formula; symmetry; system; functional; remark; mean atomic volume [Å³/atom]; measured
NiAs-type barium monoxide; P6_3/mmc, No. 194; -; r²SCAN+SOC; -; 20.5; -
CaMgSn2O6; Amm2, No. 38; 1 + 1 superlattice; PBEsol; -; 11.5; -
InSb2; P6/mmm; -; r²SCAN; -; 28.0; -
Zr4CuZnGa2; R-3m; -; SevenNet-0 (machine-learned potential); -; 18.5; -
Pd4CoNi; P4/nmm; -; PBEsol; -; 13.3; -
AgCuIn2; P-6m2, No. 187; -; r²SCAN; -; 19.2; -
BeCu2SiSe2S2; Amm2, No. 38; 1 + 1 superlattice; r²SCAN; -; 18.2; -
KZrO3; C2/m, No. 12; -; PBEsol; -; 14.3; -
HfInN2; P4/mmm, No. 123; 1 + 1 superlattice; PBEsol; -; 12.3; -
Ga2AsP; Pmc21; 1 + 1 superlattice; PBEsol; -; 21.3; -
TiNbIr2SiGe; P3m1, No. 156; 1 + 1 superlattice; MS-PBEl; -; 14.8; -
Na2SrSeS; P3m1; 1 + 1 superlattice; PET-OMat-S (machine-learned potential); -; 26.7; -
Ta4CoNi; Cmmm, No. 65; 2 + 2 superlattice; EAM (force field); -; 15.6; -
LiYCu2P2; P-3m1; -; PET-MAD-S 1.6 (machine-learned potential); -; 15.0; -
CoNiPt2; Pmmm, No. 47; 2 + 2 superlattice; EAM (force field); -; 12.7; -
NbVReMoB4; Cm, No. 8; 1 + 1 superlattice; PET-OMAD-S (machine-learned potential); -; 10.0; -
Sc2GeTe; R-3m, No. 166; -; r²SCAN; -; 23.5; -
Ru2P2SeS; P-1, No. 2; 4 + 4 superlattice; HSE06; -; 15.3; -
ordered CdSe0.25Te0.75; P3m1, No. 156; -; r²SCAN; -; 33.6; -
YGe2; P6/mmm, No. 191; -; HSE12s; -; 21.5; -
TiCoSi; Pnma, No. 62; -; PET-OMat-S (machine-learned potential); -; 13.0; -
Cu2CdGeSe2S2; P-42m, No. 111; 2 + 2 superlattice; HSE06; -; 21.7; -
Tl2Al2P2SbAs; Pm, No. 6; 2 + 2 superlattice; PBEsol; -; 26.4; -
Ta4ReWMnCr; Pmm2, No. 25; 3 + 3 superlattice; PBEsol; -; 15.2; -
In2SbAs; Cm; -; r²SCAN; -; 31.8; -
Mn4Fe2Pb3Ge3; Pmmm, No. 47; 1 + 1 superlattice; PET-OMat-S (machine-learned potential); -; 17.4; -
L12 TiPd3; -; -; PET-OMat-S (machine-learned potential); -; 15.1; volume 13.94 Å³/atom (diffraction)
Ni2AlSiGe2; P1, No. 1; -; r²SCAN; -; 13.8; -
Ag4Pb2Se3S3; Cm, No. 8; 2 + 2 superlattice; MACE-MPA-0 (machine-learned potential); -; 27.7; -
MgAg2SnTe4; P-42m, No. 111; -; r²SCAN; -; 33.5; -
ordered Ti3Te0.5S0.5; C2/m, No. 12; 2 + 2 superlattice; r²SCAN+SOC; -; 16.7; -
Cd4Ag; I4/m, No. 87; -; r²SCAN; doubtful; 20.4; -